Computed values

Al4NPAs2 [Cm], +1.5% biaxial strain in the (001) plane / MACE-MPA-0 (machine-learned potential) / strain energy per atom 2.795 meV/atom / mean biaxial stress (tension positive) 1.572 GPa
α-Hf, under an applied pressure of 4.5 GPa / PBEsol / electronic DOS in a window of about ±0.2 eV centered on the Fermi energy 0.780 states/eV per atom / mean Fermi velocity ⟨vF⟩ 3.516 10⁵ m/s / Drude plasma energy ħω_p averaged over directions 4.361 eV / intraband plasma energy for polarisation parallel to the basal plane 4.249 eV / intraband plasma frequency ωp (E ∥ c) 4.578 eV / ρ × λ (directional average) 13.25 10⁻¹⁶ Ω m²
zinc-blende InAs [F-43m, No. 216], (001)-plane biaxial strain: -3% / PBEsol / atomic volume 27.5 Å³/atom; vs lab value: unstrained InAs (F-43m): volume 27.79 Å³/atom (diffraction)
pyrochlore Ta2Cd2O7, (001)-plane biaxial strain: -1.5% / SCAN / calculated Eg (direct) 2.972 eV